At the GGA-PBE level, Re1 Te4 Ti1 [P-6m2, no. 187] (under 3 GPa) shows a magnetic moment of 0.06 μ_B/atom.
At the GGA-PBE level, Cu3Au-type Ni3Mn shows a V/N of 11.3 Å³ per atom. Experiment gives Ni3Mn (Pm-3m) a volume of 11.60 Å³/atom (diffraction).
According to GGA-PBEsol, a sheet of Cl1 Fe1 I1 has a near-Fermi-level density of states (DOS, window half-width ≈ 0.2 eV) of 0.904 states/eV per atom, a spin polarization around the Fermi energy of -91.20 % and a maximum atom-resolved spin moment of 3.410 Bohr magnetons.
At the LAK level, Ba2ZrSnO6 [P4/mmm] (+3.6% biaxial strain in the (110) plane) shows an electron band mass of 0.39 m_0.
According to PET-OMat-S (machine-learned potential), Co1 Ga1 W2 [Fm-3m, no. 225] (remark: without LO-TO splitting) has a highest Γ-point phonon frequency of 226 1/cm.
At the GGA-PBE level, Nb1 W1 [R-3m, no. 166] shows an E_f of 0.41 eV per atom.
At the LAK level, CaCrMoO6 [P312] shows a magnetic moment of 0.22 μ_B/atom.
At the PET-OMAD-S (machine-learned potential) level, Hg2 S1 Se1 [Cm, no. 8] shows a V/N of 27.0 Å³ per atom.
According to GGA-PBE, Fe6 Mn1 Pt1 [Cmmm, no. 65] (under 1.5 GPa) has an a of 5.809 Å, a b-axis length of 11.57 Å, a lattice constant c of 2.882 Å, a crystal density of 10.03 g/cc, an average distance from each atom to its closest neighbor of 2.469 Å and a shortest Mn–X distance (X in the first shell) of 2.495 Å.
At the GGA-PBE level, SnC [R-3m] shows a crystal density of 6.358 g/cc, an average distance from each atom to its closest neighbor of 1.890 Å, an a of 3.578 Å, a lattice constant c of 18.48 Å and an avg. NN distance at the Sn site (3 neighbors) of 2.241 Å.
At the PET-OMat-S (machine-learned potential) level, C1 S1 Sc2 [P3m1, no. 156] shows a polycrystalline shear modulus in the Voigt-Reuss-Hill approximation of 23.57 GPa, a VRH Young's modulus of 64.37 GPa, a c11 of 111.1 GPa, a c12 of 62.92 GPa, a c13 of 62.36 GPa and a c33 of 121.0 GPa.
At the HSE06 level, I2 P1 Pb1 Y1 [P-6m2, no. 187] shows a calculated direct band gap of 1.542 eV.